Simulation summary

cubic K2SnI6 | DFT (r2SCAN) | cell volume per atom: 43.7 Å³ per atom
Cu3CS4 [I-42m, #121] | hybrid DFT (HSE06) | computed band gap: 0.00 eV
K6OSe2 [P-3m1, #164], +4.5% shear strain between [1-100] and [0001] | DFT (r2SCAN) | computed direct band gap: 2.099 eV
Pt4Cu2Se3S3 [P3m1] | MACE-MPA-0 (machine-learned potential) | lowest Γ-point phonon frequency excluding acoustic modes (imaginary reported as negative): 52.93 cm-1
B2S3 [P3_121, #152] | DFT (PBEsol) | cell volume per atom: 17.4 Å³ per atom; vs measured: B2S3 (P21/c): volume = 20.04 Å³/atom (diffraction)
C8H4N2S2 [P2_1/c, #14], at 6 GPa | PET-OMAD-S+D3(BJ) (machine-learned potential) (remark: without LO-TO splitting) | highest-frequency Γ mode without LO–TO splitting: 3119 cm-1
LiHg2GaSe4 [I-4, #82] | DFT (PBEsol) | cell volume per atom: 25.9 Å³ per atom
Mn2Zn2N [P4/mmm] | DFT (PBEsol) | computed band gap: 0.00 eV
C10H14N4NiO10 [P-1, #2], at 2 GPa | rVV10 | cell volume per atom: 8.5 Å³ per atom; vs measured: C10H14N4NiO10 (P-1) at ambient pressure: volume = 9.80 Å³/atom (296 K, diffraction)
Ti6MoCu [Pmmm] | DFT (r2SCAN) | Debye characteristic temperature from elastic data: 383.8 K
CdCrSi4O10 [P4/ncc] | TASK | magnetic moment per atom: 0.25 μ_B/atom
tetragonal CaTiO3 perovskite, -0.75% uniaxial strain along [001] | hybrid DFT (HSE06) | cell volume per atom: 11.1 Å³ per atom; vs measured: unstrained CaTiO3 (I4/mcm): volume = 11.76 Å³/atom (298 K, diffraction)
CoOBr [Pmmn] | r2SCAN+rVV10 | bulk modulus K: 58 GPa
Y4CoIrPd [P2/m, #10] | DFT (PBEsol) | cell volume per atom: 21.6 Å³ per atom
CrRu4 [I4/m, #87] | PBEsol+SOC | electronic DOS in a window of about ±0.2 eV centered on the Fermi energy: 1.232 states/eV per atom
Fe2Pt2PdMn2Ni [C2/m] | DFT (r2SCAN) | electronic DOS in a window of about ±0.2 eV centered on the Fermi energy: 0.488 states/eV per atom | spin polarisation in the vicinity of the Fermi level: -48.41 % | Hill-averaged shear modulus G_H: 70.84 GPa | Young's modulus (Voigt–Reuss–Hill average): 187.5 GPa | max. atomic spin moment m_s: 4.023 μB | Poisson's ratio from the Hill-averaged bulk and shear moduli: 0.324
NbP6O12 [R-3, #148], +2.4% biaxial strain in the (0001) plane | r2SCAN-L | electronic DOS in a window of about ±0.4 eV centered on the Fermi energy: 0.289 states/eV per atom
TiPd4Ge3 [I4/mmm] | hybrid DFT (HSE06) (remark: without LO-TO splitting) | highest-frequency Γ mode without LO–TO splitting: 233 cm-1
Cu2ZnPbS2Se2 [P1, #1] | DFT (PBEsol) | cell volume per atom: 21.8 Å³ per atom
CIN [Pmmn] | DFT-LDA | electron effective mass: 1.19 m_e
CaPt2ZnSi [P4/nmm, #129] | DFT (PBEsol) | enthalpy of formation: -0.88 eV per atom
Sr3Al3Ge2NbO14 [P321, #150] | MACE-MPA-0 (machine-learned potential) | lowest Γ-point phonon frequency excluding acoustic modes (imaginary reported as negative): 62.94 cm-1
CoRuAs [F-43m] | WC | enthalpy of formation: 0.01 eV per atom
Ag2RuBr6 [R-3, #148] | B3PW91 | max. atomic spin moment m_s: 1.248 μB
HfTiV2N4 [Pmm2, #25], -0.8% uniaxial strain along [001] | DFT (r2SCAN) | cell volume per atom: 9.7 Å³ per atom
TiSn3SSe7 [P3m1, #156] | rev-vdW-DF2 (remark: doubtful: the gap is so narrow that the bands may be crossed or inverted) | computed direct band gap: 0.236 eV
CaSnCl4 [C2/m] | r2SCAN+rVV10 | minimum distance from Ca to its nearest neighbors: 2.736 Å | distance from Ca to its farthest first-shell neighbor: 2.756 Å
Mg2Sc6O [Fm-3m, #225], at 1.5 GPa | DFT (PBEsol) | computed band gap: 0.00 eV
IrRhZnGa [F-43m, #216] | DFT (PBEsol) | elastic stiffness constant C44: 117.1 GPa | Poisson's ratio from the Hill-averaged bulk and shear moduli: 0.310 | longitudinal wave velocity of the polycrystalline aggregate: 5.224 km/s | polycrystalline shear wave velocity: 2.743 km/s | Debye characteristic temperature from elastic data: 384.7 K
NbPtGa [P-62m] | DFT (r2SCAN) | electronic DOS in a window of about ±0.2 eV centered on the Fermi energy: 0.631 states/eV per atom
TaMo2Se2Te4 [P3m1, #156] | hybrid DFT (HSE06) | electronic DOS in a window of about ±0.2 eV centered on the Fermi energy: 0.299 states/eV per atom
Mg3ZnS2Se2 [P3m1, #156], on the lattice of Cd3ZnS2Se2 | DFT (PBEsol) | computed band gap: 1.74 eV